Ga2Al7As9 (space group P6_3cm, No. 185) by HSEsol => computed band gap 2.17 eV
Ni2W4O11Te2 (space group I4/mmm, No. 139), neutral O vacancy by DFT (r2SCAN) => change of the net moment by a vacancy 2.23 μB
TaNbO5 (space group Cm), (311) surface by r2SCAN+rVV10 => surface energy 0.97 J/m²
SmAgTe2 (space group P3m1) by r2SCAN+rVV10 => volume 32.2 Å³ per atom
Th3As4 (space group I-43d, No. 220) by r2SCAN+rVV10 => energy of formation -1.57 eV per atom
ScTiN2 (space group I4_1/amd, No. 141) by DFT (r2SCAN) => energy of formation -2.04 eV per atom
CaY4Bi5 (space group I4/m, No. 87) by DFT (r2SCAN) => density 7.46 g/cm³, energy above competing phases 22 meV/atom, cohesive energy 4.07 eV/atom, states at Fermi level 0.26 per eV per atom
LaMnSi (space group Pnma, No. 62) by hybrid DFT (HSE06) => computed band gap 0.00 eV
La6Ac2O10NF (space group Pm) by hybrid DFT (HSE06) => computed band gap with spin-orbit coupling 3.79 eV
magnesium peroxide (MgO2) (space group Pnnm, No. 58) by r2SCAN+rVV10 => computed band gap 4.05 eV [measured: MgO2 (Pa-3): optical gap = 4.41 eV (nanostructure, UV-Vis absorption)]
Sr5Pt9P7 (space group P-6) by r2SCAN+rVV10 => net moment 0.00 μB per atom
ordered TaNiIn0.75Ga0.25 (space group P-43m, No. 215) by DFT (PBEsol) => net moment 0.00 μB per atom